Hf2O6Zr in No. 141 was studied in r2SCAN0, where its calculated minimum vertical gap between the valence and conduction bands equals 7.02 eV, its density ρ equals 7.19 g/cm3 and its decomposition energy (negative if stable) equals 41 meV atom⁻¹. Within r2SCAN+U, CuHg3O4 in No. 14 is found to have a V/N of 14.6 A^3/atom. IrRh8Ru2V in No. 139 was studied in DFT (r2SCAN), where its shear modulus μ equals 175 GPa and its modulus of elasticity equals 438 GPa. Be2Ga4Sn2GeO14 in P1 was studied in hybrid DFT (HSE06), where its calculated minimum vertical gap between the valence and conduction bands equals 4.33 eV, its density ρ equals 6.14 g/cm3 and its decomposition energy (negative if stable) equals 17 meV atom⁻¹. Within DFT (r2SCAN), the (001) surface of Cs2MgTiMo4O16 in P-1 (remark: may be polar) is found to have a surface energy per unit area of 0.70 J/m². Within r2SCAN+rVV10, ruthenium oxide in No. 87 is found to have a net spin moment of 0.00 μ_B/atom. Within r2SCAN+U, Tl2MoO4 in C2 is found to have an incompressibility of 22 GPa. BBe2LiO4 in No. 121 was studied in hybrid DFT (HSE06), where its calculated E_gap equals 8.62 eV. Al6Ge5 in No. 167 was studied in DFT (r2SCAN), where its calculated E_gap equals 0.68 eV. CdCu6Zn5 in No. 164 was studied in DFT (r2SCAN), where its ΔHf equals -0.06 eV per atom. Within r2SCAN, quasi-harmonic to first order, rhombohedral Lu6MoO12 is found to have a direction-averaged linear expansion coefficient αL(300 K) computed with the r2SCAN functional of 8.5 ×10⁻⁶ K⁻¹, an average linear thermal expansion coefficient from 300 to 1000 K calculated with r2SCAN of 9.7 ×10⁻⁶ K⁻¹, a mode-averaged Grüneisen parameter at room temperature calculated with the r²SCAN functional of 1.60 and a r2SCAN thermal pressure coefficient at room temperature of 4.11 MPa/K. CaIn2La3(103) in No. 123 was studied in DFT-PBEsol, where its workfunction equals 3.32 eV. Ag2GaBTe4 in I-4 was studied in DFT (r2SCAN), where its net spin moment equals 0.00 μ_B/atom. Ag3Al4Ga2 in No. 164 (spin-orbit: if heavy) was studied in DFT (r2SCAN), where its α²F-weighted log-average phonon energy from r2SCAN, including any correction for SOC equals 14.8 meV, its r2SCAN London penetration depth λL in the clean limit, including any SOC correction equals 32 nm, its ξ_clean (r²SCAN, incl. spin-orbit coupling correction, if any) equals 1892 nm and its λ⟨ω²⟩ (r2SCAN, with any SOC correction) equals 174 meV². Within r2SCAN+rVV10, BiNd2O2(100) in No. 64 (remark: perhaps lowered by a distortion) is found to have a surface energy per unit area of 1.23 J/m². Within DD-RSH-CAM with spin-orbit coupling, BiGaO3 in No. 161 is found to have a calculated minimum direct energy gap less the fundamental gap with the dielectric-dependent range-separated hybrid DD-RSH-CAM of 0.13 eV. MgTc8Zr3 in No. 156 was studied in DFT (r2SCAN), where its ΔHf equals -0.27 eV per atom. Within DFT (r2SCAN), Ni4Ta2O9 in P-3c1 (temperature: 300) (remark: without scattering by spins) is found to have a lattice contribution to the thermal conductivity at room temperature, maximized over direction (Boltzmann equation, r2SCAN functional) of 8.08 W/(m·K), a κL (avg., isotopically pure, 300 K, r2SCAN-BTE) of 8.13 W/(m·K), a κph,a (300 K, r2SCAN BTE) of 8.08 W/(m·K), a b-axis κl at room temperature obtained by solving the BTE with the r²SCAN functional of 8.08 W/(m·K) and a phonon thermal conductivity along the c axis at room temperature from r2SCAN Boltzmann transport calculations of 8.02 W/(m·K). Co7Ge3Mn2(116) in No. 139 was studied in DFT (r2SCAN), where its workfunction equals 4.59 eV. Within r2SCAN+rVV10, InS in Pnma is found to have a V/N of 25.9 A^3/atom. In experiments on InS (Pnnm), the volume is 23.29 Å³/atom (diffraction). pentavanadium octasulfide in No. 12 was studied in DFT (r2SCAN), where its incompressibility equals 71 GPa. Within r2SCAN+rVV10, BeCu2Te4Zn in No. 121 is found to have a minimum ħω_p over polarizations of 3.36 eV, a second-highest principal plasma energy divided by the highest of 1, a flat-surface solar absorptance of 53 %, a T_vis (daylight, 10 nm thick film) of 91 %, a −ε′/ε″ (633 nm) of 0.00 and a R at 633 nm of 24 %. rock-salt ScSb in Fm-3m was studied in DFT (r2SCAN), where its V/N equals 25.4 A^3/atom. As measured, ScSb (Fm-3m) has a volume of 25.14 Å³/atom (diffraction). ordered Ga0.5Al0.5Sb in No. 160 was studied in hybrid DFT (HSE06), where its calculated minimum vertical gap between the valence and conduction bands equals 1.05 eV. CsNbO2F2 in Amm2 was studied in DFT (r2SCAN), where its density ρ equals 4.73 g/cm3, its decomposition energy (negative if stable) equals 1 meV atom⁻¹ and its E_coh equals 5.54 eV per atom. Within DFT (r2SCAN), C4Sc3 in No. 83 is found to have a net spin moment of 0.00 μ_B/atom. PtSnTe in No. 29 was studied in hybrid DFT (HSE06), where its net spin moment equals 0.00 μ_B/atom. manganese difluoride in No. 29 was studied in r2SCAN+U, where its shear modulus μ equals 39 GPa and its modulus of elasticity equals 103 GPa. In experiments on MnF2 (rutile, P42/mnm), the shear modulus is 29.99 GPa (293 K, Hill average of single-crystal constants, pulse ultrasonic). CaPb4Se5 in No. 87 was studied in hybrid DFT (HSE06), where its calculated E_gap equals 1.43 eV. AlNiSi in No. 216 was studied in the RPA on formation and cohesion (on r2SCAN's orbitals), where its formation energy E_f at the RPA level equals -0.44 eV per atom and its RPA atomization energy per atom equals 4.43 eV per atom. Within hybrid DFT (HSE06), NF3 in I-43m is found to have a calculated minimum vertical gap between the valence and conduction bands of 8.79 eV. Ga2OSe2 in No. 36 was studied in r2SCAN+rVV10, where its incompressibility equals 27 GPa.